DFT results

Task: estimate the GGA-PBE result for L12 Pt3Ga (in the Pt3Al lattice).
Answer: B0 235 GPa

Q: What does GGA-PBEsol give for ordered Sn0.1Si0.4Ge0.5 [Cm, No. 8] (+0.8% uniaxial strain parallel to [001])?
A: The lattice constant a is 13.27 angstrom, the lattice parameter b is 3.999 angstrom, the unit-cell parameter c is 9.879 angstrom, the volumetric mass density is 4.332 g/cm3, the mean NN distance is 2.427 angstrom and the shortest Ge–X distance (X in the first shell) is 2.394 angstrom.

Q: What does SevenNet-l3i5 (machine-learned potential) give for Ga4Al2N3As3 [P3m1, No. 156]?
A: The volume per atom is 16.9 Å³ per atom.

Q: What does GGA-PBEsol give for Ge7C5 [R3, No. 146]?
A: The CBM effective mass is 0.33 m0.

Task: estimate the MACE-MPA-0 (machine-learned potential) result for HgMnS2 [Cm, No. 8].
Answer: volume per atom 24.7 Å³ per atom

Task: estimate the GGA-PBE result for SnMoS2Se2 [P3m1, No. 156] (remark: doubtful: it includes the strain energy of another functional's geometry).
Answer: formation energy -0.25 eV atom⁻¹

Q: What does GGA-PBE give for orthorhombic tridymite (SiO2) [C2221, No. 20] (+0.75% uniaxial strain parallel to [100])?
A: The E_strained − E_unstrained is 0.084 meV atom⁻¹ and the stress along the uniaxial loading direction (positive for tension) is 0.413 GPa.

Task: estimate the HSE result for ordered Hf0.25Ti0.75O2 [P2/m, No. 10] (-1.5% (100) biaxial strain).
Answer: calculated minimum direct band gap 3.760 eV

Task: estimate the PBE0 result for ordered MgS0.5Se0.5 [P3m1, No. 156].
Answer: calculated bandgap 4.43 eV

Q: What does GGA-PBEsol give for rock-salt ScP (remark: without LO-TO splitting)?
A: The ω_max(Γ) is 323 cm^-1.

Q: What does r²SCAN give for ordered NbAs0.375P0.625 [Cm, No. 8] (+3% (001) biaxial strain)?
A: The lattice constant a is 12.42 angstrom, the lattice parameter b is 3.477 angstrom, the unit-cell parameter c is 13.29 angstrom, the volumetric mass density is 6.787 g/cm3, the mean NN distance is 2.578 angstrom and the shortest Nb–X distance (X in the first shell) is 2.546 angstrom.

In the lab, MgZn2 (P63/mmc) shows a volume of 16.23 Å³/atom (diffraction).
Task: estimate the PW91 result for cubic Laves phase MgZn2.
Answer: volume per atom 16.1 Å³ per atom

In experiments on unstrained ZnS (F-43m), the band gap is 3.7 eV (295 K, optical transmission).
Q: What does GGA-PBEsol give for zinc-blende ZnS [F-43m] (-1.5% biaxial strain in the (110) plane)?
A: The calculated bandgap is 2.10 eV.

Q: What does PET-OMat-S (machine-learned potential) give for HfAuAl [F-43m, No. 216]?
A: The lowest q = 0 optical phonon frequency ν_opt (minus sign if imaginary) is 153.3 cm^-1.

Q: What does GGA-PBEsol give for a 2D form of Sb2SeTe2 (εxx = +1%, other strain components zero, x ∥ shortest lattice vector)?
A: The lowest q = 0 optical phonon frequency ν_opt (minus sign if imaginary) is 50.10 cm^-1.

Task: estimate the HSE06@PBE result for Ga2AlAs3 [Cm, No. 8].
Answer: calculated bandgap 1.46 eV

Task: estimate the MACE-MPA-0 (machine-learned potential) result for ordered PdNiGe0.5Si1.5 [Pm, No. 6] (-2.4% (010) biaxial strain).
Answer: volume per atom 13.7 Å³ per atom

Q: What does PBE+U give for Mn3FeGe2O8 [Imma, No. 74]?
A: The lattice constant a is 6.066 angstrom, the lattice parameter b is 12.22 angstrom and the unit-cell parameter c is 8.856 angstrom.

Q: What does RPBE+D3 give for Ga6TeSe2S3 [Cm] (remark: doubtful: it includes the strain energy of another functional's geometry)?
A: The formation energy is -0.60 eV atom⁻¹.

Q: What does GGA-PBEsol give for NiPtCo [P3m1, No. 156] (remark: not the ground state; doubtful)?
A: The total magnetic moment per atom is 0.00 μ_B/atom.

In the lab, Cd2ZnSe3 (alloy, P63mc) shows a band gap of 1.99 eV (295 K, photoluminescence).
Task: estimate the HSE06@PBE result for Cd2ZnSe3 [I-4m2, No. 119].
Answer: calculated minimum direct band gap 1.528 eV

Measurements on BiFeO3 (perovskite) find a saturation moment per atom of 0.01 μB (in a saturating field, 5 K, weak ferromagnetism of canted antiferromagnet, epitaxial film, SQUID magnetometry).
Task: estimate the HSE result for rhombohedral BiFeO3 (under 2.5 GPa pressure).
Answer: total magnetic moment per atom 0.00 μ_B/atom

Task: estimate the GGA-PBEsol result for TaNb2P3 [Cm, No. 8] (-4.5% strain along [010], no Poisson relaxation).
Answer: E_strained − E_unstrained 39.76 meV atom⁻¹ and stress along the uniaxial loading direction (positive for tension) -18.18 GPa

Task: estimate the EAM (force field) result for TiTaAl6 [P4/mmm, No. 123] (-1% (001) biaxial strain).
Answer: E_strained − E_unstrained 0.609 meV atom⁻¹ and average in-plane stress (tensile positive) -0.592 GPa